Calculated properties

rev-vdW-DF2 gives F2 O2 Pd1 [P-1, #2] a CBM effective mass of 2.10 m_e.
r2SCAN+D3(BJ) gives C1 O2 [Cmce, #64] a unit cell dimension a of 5.317 Å, a unit-cell edge length b of 4.770 Å, a length of lattice vector c of 6.419 Å, a ρ_calc of 1.796 g/cm3 and a nearest-neighbor distance averaged over all atoms of 1.167 Å. Measurements on C1 O2 (dry ice, Pa-3) find a density of 1560 kg/m³.
DFT (PBEsol) gives AlB2-type CrB2 (biaxially strained by +1.5% in the (0001) plane) a magnetization M of 0.1 μB/atom.
DFT (r2SCAN) predicts that Mo2Ru3 intermetallic [P3m1, #156] (+1.5% strain applied along the [0001] axis) has a mean transverse normal strain of -0.366 %.
DFT-LDA predicts that S1 Se2 Sn4 Te1 [R3m, #160] has an atomic volume of 26 Å^3/atom.
TPSS predicts that Co2NiPt3 [P3m1] has a near-Fermi-level density of states (DOS, window half-width ≈ 0.2 eV) of 1.115 states/eV per atom, a degree of spin polarisation around E_F of -66.15 % and a maximum local spin moment of 2.051 Bohr magnetons.
DFT (r2SCAN) gives SrTi3O7 [P21/m] a unit cell dimension a of 6.644 Å, a unit-cell edge length b of 3.811 Å, a length of lattice vector c of 10.73 Å, a ρ_calc of 4.234 g/cm3, a nearest-neighbor distance averaged over all atoms of 1.904 Å and a β angle of the conventional unit cell of 97.75 deg.
PET-OMat-S (machine-learned potential) predicts that P2 Pb1 Si1 [I-42d, #122] has an atomic volume of 23 Å^3/atom.
hybrid DFT (HSE06) gives perovskite KTaO3 (Pm-3m starting model) a Poisson's ratio from the Hill-averaged bulk and shear moduli of 0.234, a polycrystalline longitudinal sound velocity of 7.522 km s⁻¹, a transverse elastic wave velocity in the polycrystal of 4.431 km s⁻¹ and a Debye characteristic temperature from elastic data of 626.9 K. Measurements on it find a Poisson's ratio of 0.27 and a Debye temperature of 311 K (single crystal).
rVV10 predicts that COTe [R3m] (at 2 GPa) (remark: without LO-TO splitting) has a highest Γ-point phonon frequency of 1861 1/cm.
BEEF-vdW predicts that Sn2CdTe3 [C2/c] has a near-Fermi-level density of states (DOS, window half-width ≈ 0.4 eV) of 0.182 states/eV per atom.
PET-OMat-S (machine-learned potential) gives In7PAs4Sb2 [R3m] an atomic volume of 31 Å^3/atom.
hybrid DFT (HSE06) predicts that FeSi-type RuSi (+2.4% strain applied along the [110] axis) has an atomic volume of 13 Å^3/atom.
PET-OMAD-S (machine-learned potential) predicts that Zr4N5 (zirconium nitride) [I4/m, #87] has a ΔH_f of -1.8 eV/atom.
DFT (r2SCAN) gives Hf2Zr3N4 [P-3m1] (at 12 GPa) an atomic volume of 13 Å^3/atom.
hybrid DFT (HSE06) predicts that Br3 I1 K2 Mg1 [Immm, #71] (1.5 GPa) has a theoretical band gap of 4.7 eV.
rVV10 gives C6H6N2O2 [Pna21, #33] (2 GPa) (remark: doubtful: two programs disagree under rVV10) a CBM effective mass of 2.69 m_e.
hybrid DFT (HSE06) predicts that C1 Ge7 Si2 [R3m, #160] (3 GPa) has a near-Fermi-level density of states (DOS, window half-width ≈ 0.2 eV) of 0.043 states/eV per atom.
DFT-LDA gives HfTaC2 (hafnium tantalum carbide) [R-3m, #166] a near-Fermi-level density of states (DOS, window half-width ≈ 0.2 eV) of 0.287 states/eV per atom and a mean Fermi velocity ⟨v_F⟩ of 7.254 10⁵ m/s.
PBEsol+DMFT predicts that MnFeNi6 intermetallic [P4/mmm, #123] has a largest lasting magnetic moment of any d shell in the paramagnetic regime of 3.435 Bohr magnetons and a largest instantaneous d-electron local moment of 3.616 Bohr magnetons.
PET-OMat-S (machine-learned potential) predicts that Cd2 Mg2 S3 Se1 [R3m, #160] has a bulk modulus of 51 GPa.
DFT-LDA predicts that Bi3 Sb2 Se2 [C2/m, #12] (constrained to the Bi3Sb2Te2 lattice) has a near-Fermi-level density of states (DOS, window half-width ≈ 0.2 eV) of 0.382 states/eV per atom.
hybrid DFT (HSE06) gives C4H10Cl2N6O4Zn [P21/c, #14] (2 GPa) a theoretical band gap of 6.1 eV.
vdW-DF-cx gives Mo1 Se4 Te2 V2 [P-6m2, #187] a near-Fermi-level density of states (DOS, window half-width ≈ 0.2 eV) of 0.446 states/eV per atom, a degree of spin polarisation around E_F of -38.10 % and a maximum local spin moment of 0.979 Bohr magnetons.
MACE-MPA-0 (machine-learned potential) gives Y4CuZn intermetallic [P4/mmm, #123] a bulk modulus of 51 GPa.
hybrid DFT (HSE06) gives Cs2ZrBr5Cl [I4mm] a ρ_calc of 3.865 g/cm3, a nearest-neighbor distance averaged over all atoms of 2.878 Å, a unit cell dimension a of 7.843 Å, a length of lattice vector c of 11.06 Å and an average Cs-site bond length (12 nearest neighbors) of 3.922 Å.
RS-DDH predicts that CH7F5N6O2S [P-1, #2] (1 GPa) has a theoretical band gap of 7.1 eV.
DFT (r2SCAN) predicts that Mo4Ru6CoNi intermetallic [Cm, #8] (+0.75% strain applied along the [001] axis) has a near-Fermi-level density of states (DOS, window half-width ≈ 0.4 eV) of 0.993 states/eV per atom, an E_strained − E_unstrained of 0.683 meV/atom and a stress along the uniaxial loading direction (positive for tension) of 2.231 GPa.
hybrid DFT (HSE06) gives Ag2 As1 Cs4 P1 [Amm2, #38] ((100) biaxial strain, ε_∥ = +1.6%, ε_⊥ = 0) a theoretical smallest valence-to-conduction band gap at the same k-point of 1.654 eV, an E_strained − E_unstrained of 2.250 meV/atom and an average in-plane normal stress (+ tensile, − compressive) of 0.606 GPa.
hybrid DFT (HSE06) predicts that O2 Sb1 Ti3 [P-3m1, #164] (remark: without LO-TO splitting) has a highest Γ-point phonon frequency of 454 1/cm.
HSEsol gives ordered Al0.75Ga0.25N [Pm-3m, #221] a theoretical smallest valence-to-conduction band gap at the same k-point of 3.402 eV and a median of the energy distribution of optical transitions of 10.59 eV. Experiment gives Al0.75Ga0.25N (alloy, wurtzite, P63mc) a band gap of 5.25 eV (film, 300 K, deep-UV photoluminescence).
hybrid DFT (HSE06) predicts that Cu2ZnPbS4 (copper zinc lead sulfide) [Ama2, #40] (remark: doubtful: it includes the strain energy of another functional's geometry) has a ΔH_f of -0.3 eV/atom.